Calculated properties

crystal, space group, system, theory, remark, result, measured
Pb2BiTaO6, P4/mmm, -, WC, doubtful: it includes the strain energy of another functional's geometry, energy of formation -1.5 eV per atom, -
uranium monobismuthide, Pm-3m, -, HSE03, -, net moment 1.6 μB per atom, -
InHgGaF6, P312, -, GGA-PBEsol, -, mean electron mass 0.50 electron masses, -
MnPd5, Amm2, "ε = +1.5% along [100], all other strain components zero", HSE, -, net moment 0.1 μB per atom, -
ordered CdS0.5Te0.5, R3m, ordered R3m structure with 12% unlike-atom pairs, HSE, -, energy relative to the R3m order with 25% unlike pairs -1.767 meV/atom, -
Cs2BaCd2Te4, C2/m, -, HSE, -, calculated band gap 2.2 eV, -
MnGa2PO8, Cmmm, -, HSE, -, net moment 0.2 μB per atom, -
PuPt, Cmcm, -, GGA-PBEsol, -, net moment 2.7 μB per atom, "saturation moment per atom 0.1 μB (CrB type, approximate, magnetization)"
ordered Ti5Ta0.5Nb0.5, C2/m, +3.6% (001) biaxial strain, r²SCAN, -, "density of states within about 0.4 eV of the Fermi level 1.566 states/eV per atom; energy relative to the unstrained cell 7.824 meV/atom; mean in-plane stress, positive in tension 2.186 GPa", -
VNb2S3Se3, P3m1, -, DFT-LDA, -, net moment 0.1 μB per atom, -
Ti2PSn, P63/mmc, -, PET-MAD-S 1.6 (machine-learned potential), -, volume 18 Å³ per atom, -
alpha-PbO2-type tin(IV) oxide, -, uniaxial strain ε = +1.2% along [001], rigid-ion Morse (force field), -, volume 12 Å³ per atom, unstrained SnO2 (P42/mnm): volume 11.97 Å³/atom (diffraction)
NbW6Al, R-3m, -, HSE, -, volume 16 Å³ per atom, -
ordered Al0.5Ga0.5N, P3m1, uniaxial strain ε = -2.4% along [0001], GGA-PBEsol, without LO-TO splitting, top optical phonon 719 cm⁻¹, -
TaCo8, I4/mmm, -, EAM (force field), -, lowest optical phonon at the zone centre (negative if imaginary) 130.2 cm⁻¹, -
RbIrSbO6, P312, -, MACE-MPA-0 (machine-learned potential), -, volume 18 Å³ per atom, -
MnAl2, P4/mmm, parallel spins, r²SCAN, doubtful, net moment 0.6 μB per atom, -
HfRhP, Pnma, "+3% biaxial strain in the (001) plane, other dimensions held", r²SCAN+SOC, -, "energy relative to the unstrained cell 37.88 meV/atom; mean in-plane stress, positive in tension 12.54 GPa", -
MnCo7, Fm-3m, at p = 6 GPa, PBEsol+DMFT, -, largest lasting moment of a d shell in the paramagnet 1.945 μB; largest instantaneous moment of a d shell 2.682 μB; mass enhancement of the quasiparticles 2.228, -
Y2Re2CSi2, C2/m, -, r²SCAN, -, lattice constant a 10.94 Å; lattice constant b 3.999 Å; lattice constant c 6.936 Å; density 8.566 g/cm³; mean distance to the nearest neighbour 2.280 Å; β of the conventional cell 127.8 °, -
Hf5PbSe8, C2/m, -, DFT-LDA, -, density of states within about 0.4 eV of the Fermi level 0.460 states/eV per atom, -
Rb2MgF2I2, I4/mmm, -, PBEsol+D3(BJ), -, mean electron mass 0.36 electron masses, -
Bi3S4, R-3m, -1.6% (0001) biaxial strain, rVV10, -, volume 27 Å³ per atom, -
Ni2CuZn, Fm-3m, at the lattice parameters of Ni2CuSn, r²SCAN, -, mean distance to the nearest neighbour 2.562 Å; mean distance from the Zn site to its 8 nearest neighbours 2.562 Å, -
VZnGa2, I-4m2, +1.2% uniaxial strain along [001], GGA-PBEsol, -, "density of states within about 0.2 eV of the Fermi level 0.477 states/eV per atom; mean Fermi velocity 3.764 10⁵ m/s; energy relative to the unstrained cell 1.241 meV/atom; uniaxial stress, positive in tension 2.450 GPa", -
ordered Ge1.5Si0.5C, Cm, -, PET-OMat-S (machine-learned potential), -, volume 15 Å³ per atom, -
Sr2Mg5Si3, P4mm, -, BEEF-vdW, -, reflectance at 589 nm 54.48 %; refractive index at 589 nm 3.834; extinction coefficient at 589 nm 3.213; refractive index at 193 nm 0.526; extinction coefficient at 193 nm 1.733, -
Rb2MnBr4, Fmmm, uniaxial strain ε = +2% along [001], SevenNet-l3i5 (machine-learned potential), -, volume 36 Å³ per atom, -
Cu2CdSiS2Se2, Fmm2, -, r²SCAN0, -, calculated smallest direct gap 2.842 eV, -
ordered Mg0.5Zn0.5S, Pmc2_1, uniaxial strain ε = -1.2% along [010], GGA-PBEsol, -, volume 21 Å³ per atom, -
Ta4VW5, P4/mmm, -, r²SCAN, -, volume 16 Å³ per atom, -
Au6Cd, R-3, -, OFR2, -, density of states within about 0.2 eV of the Fermi level 0.267 states/eV per atom, -